Computed values

formula & symmetry & case & method & remark & result & expt. \\
\hline
WNbS2TeSe & Pm & - & r2SCAN+rVV10 & - & formation energy -0.8 eV per atom & - \\
Ga5P2As3 & I-4m2 & - & B1WC & - & calculated minimum direct band gap 1.759 eV & GaAs0.6P0.4 (alloy, F-43m): band gap = 1.91 eV (300 K) \\
BaS3 & P-421m & +1.5% biaxial strain in the (001) plane, other dimensions held & DFT-HSE06 & - & calculated band-gap energy 2.5 eV & BaS3 (P-421m): band gap = 2.51 eV (nanostructure, diffuse reflectance) \\
InBiO4 & Cmmm & +1.5% biaxial strain in the (001) plane, other dimensions held & r2SCAN+D3(BJ) & - & calculated band-gap energy 0.0 eV & - \\
ZnAl2O4 spinel & Fd-3m & -1.5% uniaxial strain along [110] & mBEEF & - & V/N 9 Å³/atom & unstrained ZnAl2O4 (Fd-3m): volume = 9.46 Å³/atom (diffraction) \\
Al1 Pd1 Pt2 Ti3 Zn2 & Amm2, no. 38 & - & r2SCAN+rVV10+SOC & doubtful: it includes the strain energy of another functional's geometry & formation energy -0.8 eV per atom & - \\
Sc2RuPd & P4/mmm & - & rev-vdW-DF2 & - & formation energy -0.9 eV per atom & - \\
AgIn2 & P63/mmc & - & DFT-r2SCAN & - & c-axis resistivity–mean free path product 14.55 10⁻¹⁶ Ω m² & - \\